Calculated properties

formula & space group & system & experimental value & theory & remark & result \\
\hline
β-CoAl & - & (110) surface plane, 6.0 Å thick & - & DFT-LDA & - & density of electronic states g(E) within roughly 0.2 eV on either side of the Fermi level 0.828 states/eV per atom \\
GeSi$_{2}$C$_{2}$Sn & P3m1 & neutral Si-on-Ge antisite (site 2 of 2), simulation box of 36 atoms & - & GGA-PBE & - & density of electronic states g(E) within roughly 0.4 eV on either side of the Fermi level 0.114 states/eV per atom \\
FeSi-type RuSi & - & - & RuSi (phase not stated): formation enthalpy -84.5 kJ/mol (298 K) & DFT-LDA & doubtful: it includes the strain energy of another functional's geometry & formation enthalpy -0.7 eV atom⁻¹ \\
TaNbC$_{2}$ & P$\bar{3}$m1 & (10$\bar{1}$0) surface plane, 8.1 Å thick & - & GGA-PBEsol & - & calculated energy band gap 0.0 eV \\
L10 AgPd & - & - & - & GGA-PBE & doubtful: it includes the strain energy of another functional's geometry & alloy formation energy referenced to the Fm$\bar{3}$m phases of silver and palladium -39.75 meV atom⁻¹ \\
Ru & - & (10$\bar{1}$0) surface plane, 7.0 Å thick & - & AM05 & doubtful: it includes the strain energy of another functional's geometry & E$_{surf}$ 3.5 J/m2 \\
half-Heusler MgCuSn & - & - & - & GGA-PBEsol & - & calculated energy band gap 0.0 eV \\
Ta$_{3}$TiC$_{4}$ & Pm$\bar{3}$m & neutral Ti-on-Ta antisite, 32-atom host supercell, chemical potentials taken from the elemental phases & - & GGA-PBE & - & E$_{form}$ -0.7 eV \\
TiSiC$_{2}$ & P3m1 & (11$\bar{2}$0) surface plane, 4.9 Å thick & - & GGA-PBEsol & - & E$_{surf}$ 2.2 J/m2 \\
SnPtS$_{4}$ & C2/m & - & - & rSCAN & - & m$_{h}$* (harmonic average over directions) 0.595 m0 \\
SnSSe & P3m1 & neutral F in an interstitial position, simulation box of 24 atoms & - & PBE+D3(BJ) & - & largest displacement of a host atom 0.711 angstrom \\
Cd2MgZnS3Te & Pm & neutral Cd-on-Zn antisite, 32-atom cell & - & HSE & - & calculated largest energy gap near the Fermi level 1.990 eV; calculated HOMO-LUMO gap 1.990 eV \\
NbWTe4 & Pmn2_1 & sheet, 1-layer slab & - & GGA-PBE & - & workfunction 4.6 eV \\
CdSe & - & (110)-oriented film, approximately 8 Å thick, with S on the outermost Se sites & - & GGA-PBEsol & - & VBM depth below vacuum 5.3 eV \\
BaCaZr$_{2}$O$_{6}$ & Imm2 & - & - & AM05 & - & calculated energy band gap 3.7 eV \\
TaNbN$_{2}$ & Imm2 & - & - & PET-OMat-S (machine-learned potential) & - & formation enthalpy -1.2 eV atom⁻¹ \\
Fe & Fm$\bar{3}$m & (001) surface plane, 15.4 Å thick & Fe (Im-3m): mean surface energy 2.1 J/m² (generally measured just below the melting point) & EAM (force field) & - & E$_{surf}$ 1.5 J/m2 \\
monoclinic GaAlO$_{3}$ & C2/m & (110) surface plane, 11.6 Å thick & GaAlO3 (alloy, R-3c): band gap 6.45 eV (film, XPS energy-loss onset) & HSE06@PBE & - & calculated direct band gap 3.736 eV \\
HfZrTi$_{6}$O$_{16}$ & Pmmm & - & - & TPSS & - & m$_{h}$* (harmonic average over directions) 2.276 m0 \\
ScAlN$_{2}$ & - & (11$\bar{2}$0)-oriented film, parent-cubic {110} orientation, thickness of about 9 Å, with replacement of the outermost aluminum by indium & - & r²SCAN & - & VBM depth below vacuum 3.9 eV \\
Ga3AlP3As & Cm & (010) surface, 5.9 Å film & - & HSE06@PBE & - & electron affinity (EA) 4.7 eV \\
Ba2SrPbTi4O12 & Cm & - & - & GGA-PBE & - & energy of mixing ΔE$_{mix}$ (reference states: BaSrTi$_{2}$O$_{6}$ and BaPbTi$_{2}$O$_{6}$, both in space group Cm) 1.076 meV atom⁻¹ \\
Ta3N5 & Cmcm & (001) surface, 15.5 Å film & - & GGA-PBE & - & ⟨d$_{NN}$⟩ 1.978 angstrom; film thickness measured between the outermost atomic centers 14.32 angstrom; min. internuclear distance 1.857 angstrom \\
1T-TiS$_{2}$ & P$\bar{3}$m1 & Sb atom occupying a S lattice site, 1-in-18 doping, with +1.5% equibiaxial strain parallel to (0001) & - & GGA-PBE & - & density of electronic states g(E) within roughly 0.4 eV on either side of the Fermi level 0.373 states/eV per atom \\